Simulation summary

When KLi2Sb (space group R-3m) is calculated with GGA-PBEsol, the direction-averaged hole mass m_h (harmonic mean) is 0.289 mₑ, the G_VRH is 14.09 GPa, the polycrystalline Young's modulus (Hill) is 33.27 GPa, the single-crystal elastic constant C11 is 66.05 GPa and the single-crystal elastic constant C12 is 9.94 GPa.

When LiAg3TiS4 (space group P-43m, No. 215) is calculated with DD-RSH-CAM, the calculated band gap is 3.2 eV.

We ran r²SCAN on AgAlSeS (space group Cc, No. 9) and found that its average volume per atom is 23 A^3/atom.

We ran r²SCAN on Mg3Zr4Al (space group P4/mmm, No. 123) and found that its average volume per atom is 21 A^3/atom.

When LiMgN3O6 (space group R3m, No. 160) is calculated with HSE, the calculated minimum direct band gap is 4.213 eV.

We ran PBEsol+D3(BJ) on Sr5MgSe6 (space group C2/m, No. 12) (remark: doubtful: it includes the strain energy of another functional's geometry) and found that its ΔE_f is -1.9 eV per atom.

We ran PET-OMAD-S (machine-learned potential) on BiScS3 (space group P21/m, No. 11) and found that its compression modulus is 32 GPa.

When LaZr3N4 (space group Pm-3m, No. 221) is calculated with PET-OMAD-S (machine-learned potential), the compression modulus is 200 GPa.

When FeCoPt2Ni4 (space group C222, No. 21) is calculated with GGA-PBEsol, the magnetization M is 1.0 μB per atom.

When ZnSnP2 (phase not stated) is measured, the hole mobility is 55 cm²/(V s) (5e+16 carriers per cm³, p-type). We ran PBEsol on HSE06 bands with spin–orbit coupling on ZnSnP2 (space group P-4m2, No. 115) (remark: doubtful) and found that its isotropically averaged electron mobility μ_e at 300 K is 1218 cm²/(V s), its in-plane (basal) electron mobility at 300 K is 1195 cm²/(V s), its c-axis electron mobility at 300 K is 1264 cm²/(V s), its electron mobility (strain-plane average, 300 K) is 1195 cm²/(V s), its electron mobility perpendicular to the strained plane at 300 K is 1264 cm²/(V s) and its 300 K hole mobility μ_p, avg. over crystal directions is 238.3 cm²/(V s).

When CsSnTeS2 (space group P1) is calculated with optB88-vdW, the ΔE_f is -0.7 eV per atom.

When Au3TaSe2Te2 (space group Cmm2) is calculated with GGA-PBEsol (remark: doubtful), the mean electronic dielectric constant ε_∞ is 9.649, the average κ_L at 300 K is 1.594 W/m·K, the average κ_L at 300 K (isotopically pure) is 1.597 W/m·K and the zero-frequency electronic refractive index (directional average) is 3.106.

When Ni4SnSiO8 (space group F-43m, No. 216) is calculated with DD-r²SCANH, the calculated band gap is 3.4 eV.

We ran HSE on TaRu3AlZn (space group I4/mmm) and found that its calculated band gap is 0.0 eV.

We ran HSE on half-Heusler CdCuSb and found that its ΔE_f is -0.1 eV per atom.

We ran r²SCAN on HfPdAgZn (space group F-43m, No. 216) and found that its ΔE_f is -0.3 eV per atom.

When CsDyS2 (space group P63/mmc, No. 194) is calculated with MS-B86bl, the mean density of states in a window of roughly ±0.2 eV centred on E_F is 1.111 states/eV per atom, the spin polarization around the Fermi energy is -99.70 % and the maximum atom-resolved spin moment is 4.702 μB.

We ran r²SCAN on Ti3Ag (space group Pm-3n, No. 223) and found that its mean density of states in a window of roughly ±0.2 eV centred on E_F is 1.101 states/eV per atom.

We ran HSE on Cd3In2GaBi3S3 (space group Cm) (on the lattice of Cd3In2GaSb3S3) and found that its calculated band gap is 0.0 eV.

We ran GGA-PBEsol on CsPt2Se3 (space group R-3m) (remark: without LO-TO splitting) and found that its highest Γ-point phonon frequency is 230 cm⁻¹.

When Ti3Cu2Al3 (space group P3m1, No. 156) is calculated with PET-OMat-S (machine-learned potential), the average volume per atom is 16 A^3/atom.

We ran GGA-PBEsol on Lu3Zn2Ga (space group P4/mmm, No. 123) (in the unit cell of Y3Zn2Ga) and found that its phonon-limited basal-plane resistivity at 300 K is 34.19 uOhm cm, its ρ_ph(300 K) along c is 37.06 uOhm cm, its EPC constant λ is 0.441 and its electronic mean free path at T = 300 K is 4.404 nm.

Experiment gives RuAl (Pm-3m) a resistivity of 14.3 μΩ cm (polycrystal, 300 K, van der Pauw). We ran GGA-PBEsol on B2 RuAl (space group Pm-3m, No. 221) and found that its electrical resistivity at 300 K is 7 uOhm cm.

When BaSrCa2O4 (space group Cmmm, No. 65) is calculated with GGA-PBEsol (remark: doubtful: the cell and its end members may not have kept one structure), the E_mix (ref. BaSr3O4 and BaCa3O4, both Cmmm) is 46.36 meV atom⁻¹.